First-principles data

Q: What does DFT-PBEsol give for the neutral Mg self-interstitial (Mgᵢ) in MgAu₈Al₂ (space group No. 2) (33-atom cell)?
A: The average DOS within approximately ±0.4 eV of the Fermi level is 0.227 states/eV per atom.

Q: What does DFT-PBEsol give for Sb at the Si position (Sb_Si) in Sc₄Ga₃Si (space group No. 25) (1 in 4)?
A: The average DOS within approximately ±0.4 eV of the Fermi level is 0.731 states/eV per atom.

Q: What does HSE12s give for Ta at the Nb position (Ta_Nb) (5-fold site) in BaNb₄O₆ (space group No. 65) (1 in 12)?
A: The average DOS within approximately ±0.4 eV of the Fermi level is 0.158 states/eV per atom.

Q: What does DFT (LDA) give for Cu at the Fe position (Cu_Fe) in NpFe₂Si₂ (space group No. 139) (1 in 10)?
A: The average DOS within approximately ±0.4 eV of the Fermi level is 1.835 states/eV per atom, the spin polarisation near the Fermi level is 59.56 %, the net spin magnetization integrated over the cell is 15.03 μ_B and the maximum local spin moment is 3.051 μ_B.

Task: estimate the DFT-PBEsol result for Cu at the Ag position (Cu_Ag) in HfCo₄Ag (space group No. 216) (1 in 4).
Answer: average DOS within approximately ±0.4 eV of the Fermi level 1.224 states/eV per atom, spin polarisation near the Fermi level -57.22 %, net spin magnetization integrated over the cell 17.64 μ_B and maximum local spin moment 1.279 μ_B

Q: What does v2-sregTM give for LaNi₄In₆ (space group No. 121)?
A: The average DOS within approximately ±0.4 eV of the Fermi level is 0.460 states/eV per atom.

Task: estimate the r2SCAN+rVV10 result for Al at the Ga position (Al_Ga) in MnFeNiGa (space group No. 216) (1 in 8).
Answer: average DOS within approximately ±0.4 eV of the Fermi level 0.613 states/eV per atom, spin polarisation near the Fermi level 57.76 %, net spin magnetization integrated over the cell 32.71 μ_B and maximum local spin moment 3.209 μ_B

Task: estimate the vdW-DF result for Zn at the Mg position (Zn_Mg) in MgAu₅Ag₂ (space group No. 12) (1 in 4).
Answer: average DOS within approximately ±0.4 eV of the Fermi level 0.267 states/eV per atom

Q: What does r2SCAN+D3(BJ)-ATM give for ZrTi₃Zn₈ (space group No. 156)?
A: The average DOS within approximately ±0.4 eV of the Fermi level is 0.435 states/eV per atom, the spin polarisation near the Fermi level is -7.37 % and the maximum local spin moment is 1.420 μ_B.

Task: estimate the r2SCAN+rVV10 result for Fe12B5Si (space group Immm) (remark: doubtful: the cell's symmetry or starting geometry may have kept it from a lower structure).
Answer: average DOS within approximately ±0.4 eV of the Fermi level 0.577 states/eV per atom, spin polarisation near the Fermi level -38.22 % and maximum local spin moment 2.687 μ_B

Q: What does AM05 give for Lu at the Rh position (Lu_Rh) in Ti₂Rh (space group No. 139) (1 in 9)?
A: The average DOS within approximately ±0.4 eV of the Fermi level is 0.939 states/eV per atom.

Experimentally, MnCo2Ge (Fm-3m) has an ordered moment of 3.25 μB (for Mn, XMCD).
Task: estimate the OFR2 result for MnCo₂Ge (space group No. 225).
Answer: average DOS within approximately ±0.4 eV of the Fermi level 0.353 states/eV per atom, spin polarisation near the Fermi level 84.37 % and maximum local spin moment 3.091 μ_B